Computed values

Hg$_{3}$SSe$_{2}$ [Cmc2$_{1}$] by PET-MAD-S 1.6 (machine-learned potential) => G$_{VRH}$ 12.85 GPa, E$_{VRH}$ 35.44 GPa, isotropic Poisson ratio (VRH) 0.379, polycrystalline longitudinal elastic wave velocity v$_{l}$ 2.932 km s⁻¹, polycrystalline transverse sound velocity 1.294 km s⁻¹, θ$_{D}$^el 142.3 K
MgSe2 [Pnnm] by DFT (PBEsol) (remark: doubtful) => average electronic part of the relative permittivity 7.769, zero-frequency electronic refractive index (directional average) 2.787
intermetallic Sr$_{2}$PdCu [R3m] by r2SCAN meta-GGA => softest optical mode frequency at q = 0 (negative if unstable) 72.85 cm⁻¹
SrPtP (strontium platinum phosphide) [P$\bar{6}$m2] by HSE06 hybrid DFT => cell volume per atom 21.9 A^3/atom
In5GaS8 [I-4], at 2 GPa by r2SCAN meta-GGA => average DOS within approximately ±0.4 eV of the Fermi level 0.232 states/eV per atom
Sc$_{3}$GaN$_{4}$ (scandium gallium nitride) [Cmmm], (010) biaxial strain, ε = -0.5% by r2SCAN meta-GGA => unit cell dimension a 6.202 Å, lattice parameter b 9.038 Å, cell length c 3.127 Å, volumetric mass density 4.939 g/cm3, ⟨d$_{NN}$⟩ 2.187 Å, min. Ga–1NN distance 2.156 Å
intermetallic ScZrRuPt [I$\bar{4}$m2] by DFT (PBEsol) => cell volume per atom 17.1 A^3/atom
Li2RbPSe3S [Cm] by PET-OMat-S (machine-learned potential) => formation enthalpy -0.85 eV per atom
Hg$_{3}$Cd$_{3}$S$_{5}$Se [P3m1] by r2SCAN meta-GGA (remark: without LO-TO splitting) => ω$_{max}$(Γ) 291 cm⁻¹
Ca2AgCuAs2 [P-6m2] by SevenNet-0 (machine-learned potential) => cell volume per atom 21.5 A^3/atom
Sc$_{3}$Sb$_{2}$ (scandium antimonide) [R$\bar{3}$m] by r²SCAN-L => average DOS within approximately ±0.2 eV of the Fermi level 1.008 states/eV per atom
MgGeAsP [I2$_{1}$2$_{1}$2$_{1}$] by r²SCAN-L => formation enthalpy -0.36 eV per atom
Cu2SnGeP4 [I-4] by PET-OMAD-S (machine-learned potential) => incompressibility 84 GPa
cubic CdO$_{2}$ [Pa$\bar{3}$], (110) biaxial strain, ε = -3.6% by r²SCAN+D3(BJ) => cell volume per atom 12.0 A^3/atom
wurtzite CdS [P63mc], +2% uniaxial strain along [0001] by DFT (PBEsol) (remark: without LO-TO splitting) => ω$_{max}$(Γ) 291 cm⁻¹; vs lab value: CdS (F-43m): highest zone-centre phonon = 246 cm⁻¹ (film, 4.1 nm, 100 K, in situ resonant Raman)
ZrSeS$_{4}$ [P2/m] by r²SCAN+D3(BJ) => average nearest-neighbor distance at the 6-coordinate Se site 2.512 Å